Benchmark for K3Pt2O4 (Cmcm)

Volume: calculated: r2SCAN 17.99 Å³/atom | lab: 18.21 Å³/atom (diffraction)